Q: What does DFT-HSE06 give for Br6 Ca1 La1 Na1 in P3?
A: The computed E_gap is 5.09 eV.

Task: estimate the rev-vdW-DF2 result for Pt3 S4 Se6 V2 in P3m1 (-1.5% biaxial strain in the (0001) plane).
Answer: mean density of states in a window of roughly ±0.4 eV centred on EF 0.478 states/eV per atom, spin polarisation of the electronic states near the Fermi level 60.18 %, largest single-site spin moment (m_max) 1.267 μ_B, strain-induced change in total energy 3.275 meV/atom and mean in-plane stress σ∥ (positive = tensile) -1.811 GPa

Task: estimate the MS-B86bl result for Co3 Fe1 V2 in C2 (remark: doubtful).
Answer: magnetization M 0.75 μ_B/atom

Task: estimate the AM05 result for As1 Rh1 Th1 in F-43m.
Answer: median photon energy of the optical transitions 2.664 eV

Task: estimate the DFT (LDA) result for Au1 Ru1 Ti4 in P4/mmm (+3.6% uniaxial strain along [001]).
Answer: volume 15.4 Å3/atom

Q: What does MACE-MPA-0 (machine-learned potential) give for Fe1 Ir1 La1 Si2 in I-4m2?
A: The wavenumber of the lowest-lying optical phonon at the Brillouin zone centre (negative if imaginary) is 109.4 cm^-1.

Task: estimate the DFT-r2SCAN result for Co1 Cs2 F1 S1 Se1 in Cm.
Answer: computed E_gap 1.22 eV

Q: What does PBEsol+D3 give for Cu2CdSiS2Se2 in C2?
A: The hole effective mass (harmonic mean over directions) is 0.343 m₀.

Task: estimate the HSEsol result for Ag1 Ca2 Cl6 Li1 in R3 (at 2 GPa).
Answer: computed smallest direct gap 5.226 eV and median photon energy of the optical transitions 10.71 eV

Task: estimate the mBEEF result for O6 Ru1 Ti2 in P312 (-1.5% biaxial strain in the (0001) plane).
Answer: magnetization M 0.22 μ_B/atom

Task: estimate the DFT-r2SCAN result for Cu1 Fe1 Hf3 in Fmmm.
Answer: density 12.28 g/cm3, mean distance to the closest neighbouring atom 2.523 Å, lattice parameter along the a axis 5.611 Å, unit-cell parameter b 8.760 Å and d_avg (Hf site to first-shell neighbours) 2.955 Å

Experiment gives MoO3 (Pnma) a refractive index of 2.3.
Q: What does M06 give for MoO3-II?
A: The photon energy at which the absorption coefficient reaches 10 μm⁻¹ is 5.195 eV, the 589 nm reflectivity is 15.39 %, the RI at 589 nm is 2.291, the k (589 nm) is 0.000, the RI at 193 nm is 3.221 and the k (193 nm) is 1.383.

Q: What does MACE-MPA-0 (machine-learned potential) give for ordered Hg0.2Mg0.8O in I4/mmm?
A: The second-order elastic constant C44 is 64.99 GPa, the Poisson's ratio νH in the Hill approximation is 0.272, the vL (polycrystal) is 5.965 km/s, the vt (polycrystal) is 3.338 km/s and the θD from the mean sound velocity is 496.2 K.

Q: What does DFT-PBEsol give for ordered In0.25Al0.75N in Pm (+3% biaxial strain in the (001) plane, other dimensions held) (remark: without LO-TO splitting)?
A: The highest-frequency Γ mode without LO–TO splitting is 714 cm^-1.

Task: estimate the DFT-PBEsol result for Al1 La2 O6 V1 in P4/mmm.
Answer: magnetization M 0.20 μ_B/atom

Task: estimate the optPBE-vdW result for Pt2 U1 in Cmcm.
Answer: mean density of states in a window of roughly ±0.2 eV centred on EF 2.304 states/eV per atom, spin polarisation of the electronic states near the Fermi level 67.70 % and largest single-site spin moment (m_max) 1.546 μ_B

Q: What does DFT-r2SCAN give for Al5N3O3 in Pmm2?
A: The computed smallest direct gap is 4.202 eV.

Q: What does AM05 give for Co1 Sc2 Ta1 in Imm2 (-1% biaxial strain in the (010) plane)?
A: The computed E_gap is 0.00 eV.

Task: estimate the MEAM (force field) result for Fe1 Mn5 in Amm2.
Answer: volume 12.3 Å3/atom

Q: What does DFT-r2SCAN give for S2 Se1 Zn3 in P-4m2?
A: The lattice parameter along the a axis is 3.877 Å, the c is 16.44 Å, the density is 4.561 g/cm3 and the mean distance to the closest neighbouring atom is 2.366 Å.

When O1 S2 Y2 (P21/c) is measured, the volume is 19.20 Å³/atom (293 K, diffraction).
Q: What does DFT-PBEsol give for O1 S2 Y2 in P21/c?
A: The volume is 18.6 Å3/atom.

Q: What does PBEsol+SOC give for Pt3Ni in P4/mmm (+1.6% uniaxial strain along [001], other dimensions held)?
A: The magnetization M is 0.31 μ_B/atom.

Task: estimate the optB86b-vdW result for Ag4 Fe1 Sc5 in P4/mmm.
Answer: computed E_gap 0.00 eV

Task: estimate the PBEsol+DMFT result for Co1 Ni2 Ru1 Si8 in R-3m (at 3 GPa).
Answer: highest long-lived on-site d-electron moment in the paramagnetic (PM) phase 0.054 μ_B, largest instantaneous d-shell moment m_inst 1.336 μ_B and mass enhancement m*/m 1.054

Q: What does HSE06+D3 give for C12H8N2O4 in P-1 (at 1 GPa)?
A: The computed E_gap is 3.40 eV.

Task: estimate the LDA+SOC result for Hg1 In4 Pd1 in P4/mmm (on the lattice of PdZnIn4).
Answer: mean density of states in a window of roughly ±0.2 eV centred on EF 0.328 states/eV per atom

Q: What does DFT-PBEsol give for Al5 As1 N3 P1 in Imm2 (+1% biaxial strain in the (010) plane, other dimensions held)?
A: The mean density of states in a window of roughly ±0.2 eV centred on EF is 0.051 states/eV per atom.

Task: estimate the mBJ result for ordered Sn0.625Ge0.375O in I4mm (on the lattice of Pb5Ge3O8).
Answer: hole effective mass (harmonic mean over directions) 1.600 m₀ and median photon energy of the optical transitions 5.158 eV

Q: What does DFT-r2SCAN give for FeSi-type CoGe (-2.4% biaxial strain in the (001) plane)?
A: The volume is 11.7 Å3/atom.

Measurements on BiFeO3 (perovskite) find a saturation moment per atom of 0.01 μB (in a saturating field, 5 K, weak ferromagnetism of canted antiferromagnet, epitaxial film, SQUID magnetometry).
Q: What does DFT-HSE06 give for rhombohedral BiFeO3 (+1% biaxial strain in the (11-20) plane)?
A: The magnetization M is 0.00 μ_B/atom.

Task: estimate the DFT-PBEsol result for Cs2NaSbO4 in I-4 (at 1.5 GPa).
Answer: computed smallest direct gap 2.791 eV

Task: estimate the CHGNet 0.3.0 (machine-learned potential) result for Au1 Fe1 Ni2 in R-3m (+1.5% biaxial strain in the (0001) plane, other dimensions held).
Answer: strain-induced change in total energy 6.947 meV/atom and mean in-plane stress σ∥ (positive = tensile) 5.223 GPa